DFT results

SCAN run on L10 FePt in P4/mmm, at 1.5 GPa finished: magnetic moment = 1.77 Bohr magnetons per atom [experimental value: FePt (P4/mmm) at ambient pressure: net moment = 1.7 μB/atom]